Computed values

Crystal & Symmetry & System & Method & Remark & Result & experimental value \\
\hline
Al2Te5 & Cc & on the lattice of In2Te5 & PET-OMat-S+D3(BJ) (machine-learned potential) & doubtful; without LO-TO splitting & top optical phonon 362 cm⁻¹ & - \\
YRu2SiP & I4mm & on the lattice of YFe2SiP & DFT (PBEsol) & - & density of states within about 0.2 eV of the Fermi level 0.422 states/eV per atom & - \\
Co$_3$Ni & #221 & at p = 6 GPa & DFT (PBEsol) & - & net moment 1.38 μB per atom & - \\
Cd$_4$SSe$_2$Te & #160 & - & rev-vdW-DF2 & - & energy of formation -0.54 eV per atom & - \\
CsIO$_3$ (cesium iodate) & #31 & - & hybrid DFT (HSE06) & - & lowest optical phonon at the zone centre (negative if imaginary) 36.65 cm⁻¹ & - \\
Hg$_4$S$_2$SeTe & #82 & - & PET-MAD-S 1.6 (machine-learned potential) & - & shear modulus (Hill average) 13.06 GPa; Young's modulus (Hill average) 35.95 GPa; elastic constant C11 57.12 GPa; elastic constant C12 43.94 GPa; elastic constant C13 44.03 GPa; elastic constant C33 57.86 GPa & - \\
M-yttrium tantalate & - & at p = 4.5 GPa & DSH & - & theoretical band gap 6.85 eV & YTaO4 (C2/c) at ambient pressure: optical gap = 5.0 eV (single crystal, absorption edge from Tauc plots of polarized transmittance) \\
Al$_2$BaMgPd$_2$ & #164 & - & hybrid DFT (HSE06) & - & density of states within about 0.2 eV of the Fermi level 0.473 states/eV per atom & - \\
orthorhombic SiSe2 & Ibam & at 2 GPa & r²SCAN+rVV10 & - & volume 25.1 Å³ per atom & SiSe2 (Ibam) at ambient pressure: volume = 28.25 Å³/atom (diffraction) \\
SrSnO$_3$ (strontium stannate) & #74 & - & EV93 & - & theoretical band gap 2.26 eV & SrSnO3 (orthorhombic perovskite, Pnma): band gap = 4.27 eV (indirect) \\
Ti4AuAg & Cmmm & - & DFT (PBEsol) & without LO-TO splitting & top optical phonon 300 cm⁻¹ & - \\
AgNdNi$_4$ & #216 & - & DFT (PBEsol) & - & lowest optical phonon at the zone centre (negative if imaginary) 120.5 cm⁻¹ & - \\